[HSE06 hybrid DFT] cubic magnesium metasilicate perovskite: volume = 8.5 Å³/atom; vs measured: MgSiO3 (Pbca): volume = 10.39 Å³/atom (diffraction)
[DFT (PBEsol)] MgTiCuPt (F-43m): volume = 14.8 Å³/atom
[DFT-LDA] rhombohedral bismuth(III) telluride, +3% axial strain in the [11-20] direction: volume = 33.2 Å³/atom; vs measured: unstrained Bi2Te3 (R-3m): volume = 33.95 Å³/atom (diffraction)
[r²SCAN+D4] InGaAl4N3P3 (Cm), +1.5% uniaxial strain along [100]: volume = 15.8 Å³/atom